Formula  Symmetry  Case  Method  Remark  Result  lab value
KMnCrF6  F-43m, No. 216  -  DFT (r2SCAN)  -  magnetic moment 0.9 μB per atom  -
CN2S2Cl  Cmmm, No. 65  -  r²SCAN+D4  -  average volume per atom 24 Å³ per atom  CN2S2Cl (P21/c): volume = 18.85 Å³/atom (180 K, diffraction)
BaMn2Sb2  I4/mmm, No. 139  -  DFT (r2SCAN)  -  spin polarisation of the current along its most favourable direction 0.0 %; maximum altermagnetic splitting ΔE_max 0.00 eV; average altermagnetic spin splitting 0.000 eV  -
Zr3Cd  Pm-3m, No. 221  -  r²SCAN+rVV10  -  magnetic moment 0.0 μB per atom  -
K3MnBr5  P63/mcm, No. 193  -  r²SCAN+U+rVV10  -  maximum magnetic moment on an individual atom 4.59 μB; magnetization 0.00 T; min(E_non-FM) − EFM -1 meV per magnetic atom  -
HoSeF  P4/nmm  -  hybrid DFT (HSE06)  4f levels left out  calculated minimum direct band gap 1.78 eV  -
PaOs4B4  P42/n, No. 86  -  DFT (r2SCAN)  -  energy relative to competing phases 12 meV per atom  -
MnNi6BeTe  Amm2, No. 38  -  r²SCAN+rVV10  -  average volume per atom 13 Å³ per atom  -
Li2FeSe2  Ibam, No. 72  double counting: following, kelvin: 600  PBEsol+DMFT at 600 K, paramagnetic  -  calculated energy gap of the paramagnetic state from dynamical mean-field theory 1.2 eV; largest long-lived local moment along one axis in paramagnetic DMFT 3.7 μB; largest DMFT instantaneous on-site magnetic moment (z component) 3.77 μB  -
iodine(III) fluoride  Pnma, No. 62  -  r²SCAN+D4  -  average volume per atom 17 Å³ per atom  -
NiTiO(PO4)  C2/c, No. 15  -  r²SCAN+U  -  enthalpy of formation -2.5 eV/atom  -
dibarium ferrite  I-42m, No. 121  -  r²SCAN+rVV10  -  maximum magnetic moment on an individual atom 3.50 μB; magnetization 0.00 T; min(E_non-FM) − EFM -332.9 meV per magnetic atom  BaFeO2.5 (monoclinic vacancy-ordered perovskite, P21/c): ordered moment = 3.8 μB (for Fe, 300 K, neutron powder diffraction)
CsPbLuF6  P3m1, No. 156  -  DFT (r2SCAN)  -  D_calc 6.66 g cm⁻³; E_coh per atom 4.84 eV/atom  -
half-Heusler TaIrGe  -  -  DFT-PBE  -  D_calc 13.56 g cm⁻³; E_coh per atom 7.00 eV/atom  -
Fe(OH)F  P-3m1, No. 164  -  hybrid DFT (HSE06)  -  calculated band gap 0.0 eV  -
V5AlB2  I4/mcm, No. 140  -  DFT (r2SCAN)  -  enthalpy of formation -0.5 eV/atom  -
RbCrO2  R-3m, No. 166  start: HSE06  G0W0 from HSE06  -  Eg (G0W0/HSE06) 4.36 eV; minimum spin-conserving direct band gap (HSE06+G0W0) 5.16 eV; spin splitting of the conduction band edge (HSE06+G0W0) 0.68 eV; VBM exchange splitting ΔEex (G₀W₀/HSE06) 1.50 eV  -
phosphoryl nitride  P41, No. 76  -  DFT (r2SCAN)  -  magnetic moment 0.0 μB per atom  -
dipotassium hexafluoronickelate  Fm-3m, No. 225  -  r²SCAN+U  -  magnetic moment 0.0 μB per atom  -
U2Mo  Fmmm, No. 69  -  DFT (r2SCAN)  -  modulus of elasticity in shear 56 GPa; Young's modulus (Y) 152 GPa  -
MgGa4  I4/m, No. 87  -  DFT-PBE  -  calculated band gap 0.0 eV  -
PbCeBr6  P-31c, No. 163  -  hybrid DFT (HSE06)  -  calculated minimum direct band gap 1.84 eV  -
YRhIr  Imma, No. 74  -  DFT (r2SCAN)  -  magnetic moment 0.0 μB per atom  -
Be2As2O7  Cmmm, No. 65  -  r²SCAN+rVV10  -  compression modulus 188 GPa  -
Si3BrCl6  R-3, No. 148  -  r²SCAN+D4  -  D_calc 2.31 g cm⁻³; energy relative to competing phases 229 meV per atom  -
Na2BaGe4  I-42m, No. 121  -  DFT (r2SCAN)  -  magnetic moment 0.0 μB per atom  -
NaTa3BS4  Pm  no spin  DFT (r2SCAN)  -  average volume per atom 18 Å³ per atom  -
ScTa2B2O  Cmmm  -  DFT-PBE  -  D_calc 10.63 g cm⁻³; energy relative to competing phases 251 meV per atom; E_coh per atom 7.28 eV/atom; N(EF) 0.50 per eV per atom  -
Ta3CN  Cmcm, No. 63  -  r²SCAN+rVV10  -  enthalpy of formation -0.7 eV/atom  -
CaB4O6F2  P-3, No. 147  spin-paired calculation  DFT (r2SCAN)  -  enthalpy of formation -2.8 eV/atom  -
potassium bromoplatinite  P4/mmm, No. 123  -  HSE06+D3  -  calculated minimum direct band gap 2.80 eV; D_calc 4.45 g cm⁻³; energy relative to competing phases 18 meV per atom  -
B2 HfRh  -  -  DFT-PBE  -  average volume per atom 18 Å³ per atom  volume = 16.80 Å³/atom (diffraction)